LDA run on hexagonal CoNi [P6̄m2, no. 187] finished: magnetization M = 1.10 Bohr magnetons per atom [expt.: CoNi (alloy, Fm-3m): saturation moment per atom 1.235 μB (magnetic induction)]
PBE+D3(BJ) run on PtSSe [P-3m1], sheet, 3 layers finished: computed Eg (direct) = 0.896 eV
LDA run on orthorhombic LuLaB₈ [Pmc2₁, no. 26] (remark: doubtful: it includes the strain energy of another functional's geometry) finished: formation energy per atom = -0.56 eV atom⁻¹
PBE+D3(BJ) run on monoclinic Sn₃S₂Se₄ [Cm, no. 8], sheet, 1L finished: computed Eg (direct) = 0.835 eV
r2SCAN run on Mo₄SeS₅Te₂, sheet finished: formation energy per atom = -0.76 eV atom⁻¹
PET-OMAD-S+D3(BJ) (machine-learned potential) run on Ga6AlInN8 [Pm] finished: volume per atom = 11.5 Å3/atom
rev-vdW-DF2 run on rhombohedral GeSb₂STe₃ [R3m, no. 160] finished: formation energy per atom = -0.18 eV atom⁻¹
PET-MAD-S 1.6 (machine-learned potential) run on orthorhombic Pb₂SnSe₂Te [Imm2, no. 44] finished: volume per atom = 30.8 Å3/atom
PBEsol run on trigonal VTaNbC₃ [P3m1, no. 156], Zr replacing Nb, substituted fraction x = 1/4 (remark: doubtful: the cells may differ in a second way, such as a distortion that only some of them made, so their differences needn't come from the stated change) finished: DOS within ~0.4 eV of EF = 0.364 states/eV per atom
MACE-MPA-0 (machine-learned potential) run on α-ZrSi [Pnma], neutral O interstitial, 32-atom cell, Si-rich finished: formation energy E_f = -2.36 eV
PET-OMat-S (machine-learned potential) run on orthorhombic Fe₂Co [Fmmm, no. 69], (010) surface, 4.0 Å slab finished: surface formation energy = 2.39 J m-2
r2SCAN+D3(BJ) run on monoclinic Zr₃PtS₄Te₄ [Pm, no. 6], Br replacing S (site 1 of 4), substituted fraction x = 1/8 finished: substitution energy E_sub = -0.01 eV
r2SCAN run on hexagonal BaTaS₃ [P6₃/mmc, no. 194], (101̄0) surface, 11.7 Å slab finished: work function Φ = 2.82 eV
PBE run on ZrMoSi [Fmmm], neutral Si vacancy, 24-atom cell finished: average outward displacement of the defect's nearest neighbors = -0.028 Å, displacement d_max of the most displaced host atom = 0.122 Å
r2SCAN+D3(BJ)-ATM run on monoclinic ordered Ge₀.₅Sn₀.₅O₂ [P2₁/c, no. 14], (001) surface, 7.7 Å slab (remark: doubtful: it includes the strain energy of another functional's geometry) finished: surface formation energy = 1.75 J m-2
LDA run on rock-salt indium nitride, (001) surface, 9.3 Å slab finished: work function Φ = 4.60 eV
r2SCAN run on Ce2NAs [R-3m] (remark: doubtful) finished: DOS within ~0.2 eV of EF = 1.190 states/eV per atom
PBE run on hexagonal NaLiO [P6₃/mmc, no. 194], neutral native O interstitial, supercell size: 24 atoms finished: displacement d_max of the most displaced host atom = 0.728 Å
LDA run on cubic CsAlS₂ [Fd3̄m, no. 227] finished: volume per atom = 31.4 Å3/atom
PET-MAD-S 1.6 (machine-learned potential) run on orthorhombic PtPdGe₂ [Pmn2₁, no. 31], (010) surface, 5.7 Å slab finished: surface formation energy = 1.38 J m-2
r2SCAN run on hexagonal GST124 [R3̄m, no. 166], (101̄1) surface, 3.7 Å slab finished: work function Φ = 5.02 eV
PBEsol run on rhombohedral Y₂CoAgSb₂ [R3m, no. 160], (112̄0) surface, 9.1 Å slab finished: electron affinity (EA) = 3.48 eV
PBE run on orthorhombic PtNiSi₂ [Pmn2₁, no. 31], Pd replacing Ni, with 12.5% palladium and -3.6% equibiaxial strain parallel to (010) in the ordered crystal's frame finished: unit cell dimension a = 3.395 Å, lattice parameter b = 5.676 Å, length of lattice vector c = 5.627 Å, average distance from the dopant site to its 10 nearest neighbors = 2.649 Å, change in average atomic volume = 0.946 %
SevenNet-0 (machine-learned potential) run on cubic Ti₄CN₃ [Pm3̄m, no. 221], O replacing C, substituted fraction x = 1/4 finished: substitution energy E_sub = -3.18 eV
PBE+D3 run on rhombohedral bismuth(III) selenide, sheet, N = 3 layers finished: ionisation energy = 5.49 eV
r2SCAN run on B19 MoIr (remark: doubtful: it includes the strain energy of another functional's geometry) finished: formation energy per atom = -0.34 eV atom⁻¹
LAK run on alpha-quartz silica [P3₂21, no. 154], (0001) surface, 7.3 Å slab finished: electron affinity (EA) = 4.48 eV [expt.: SiO2 (amorphous): electron affinity 0.9 eV (300 K, approximate)]
PW91 run on tetragonal Na₄IrO₄ [I4/m, no. 87], (001) surface, 7.0 Å slab (remark: doubtful: it includes the strain energy of another functional's geometry) finished: surface formation energy = 0.52 J m-2
rev-vdW-DF2 run on epsilon-molybdenum(VI) oxide, Nb replacing Mo, substituted fraction x = 1/8 (remark: doubtful) finished: net μ_spin per cell = 0.145 Bohr magnetons, largest local magnetic moment (spin contribution) = 0.074 Bohr magnetons
PBE run on trigonal zinc silicon nitride [P3m1, no. 156], (112̄0) surface, 4.6 Å slab finished: ionisation energy = 5.57 eV
PBE run on orthorhombic La₂HfZrO₇ [Imma, no. 74] finished: vL (polycrystal) = 6.298 km s⁻¹, transverse wave speed cT in a polycrystalline solid = 3.522 km s⁻¹, Debye temperature from elastic constants = 478.8 K
PBEsol run on orthorhombic Al₄PSb₂As [Pmm2, no. 25] finished: formation energy per atom = -0.26 eV atom⁻¹